First-principles data

| crystal | symmetry | method | bulk modulus B0 [GPa] | lab value |
|---|---|---|---|---|
| SnPbSi2Ge4 | Fmm2 | PET-OMAD-S (machine-learned potential) | 57 | - |
| Mg6SiSn2 | Immm | PET-OMat-S (machine-learned potential) | 45 | - |
| AgGaTe2 (silver gallium telluride) | I-42d | DFT-PBEsol | 49 | bulk modulus 41.2 GPa (by x-ray diffraction under pressure, on a powder) |
| CaYAgGe | C2/m | MACE-MPA-0 (machine-learned potential) | 52 | - |